Simulation summary

SbB₅N₆ [Amm2] by GFN1-xTB (tight binding) => average volume per atom 10.5 A^3/atom
NiCo₆Fe₂Si₃ [I4/mmm], +2% uniaxial strain parallel to [100] by MACE-MPA-0 (machine-learned potential) => average volume per atom 11.0 A^3/atom
FeBaF₄ [Cmc2₁] by PET-OMat-S (machine-learned potential) => average volume per atom 16.2 A^3/atom; vs lab value: volume 15.33 Å³/atom (diffraction)
SnScGeSbSe₅ [P3m1], -1% (0001) biaxial strain by rVV10 => average volume per atom 25.9 A^3/atom
AgPdRb₂F₆ [I4/mmm] by DFT-PBEsol => average volume per atom 16.2 A^3/atom
WTa [Cmme] by DFT-r2SCAN => average volume per atom 16.9 A^3/atom
Pd₆Ge₂Si [P6̄], +1% (0001) biaxial strain by DFT-r2SCAN => average volume per atom 14.9 A^3/atom
MgZn3O4 [P3m1], -0.5% biaxial strain in the (11-20) plane by DFT-PBEsol => average volume per atom 11.8 A^3/atom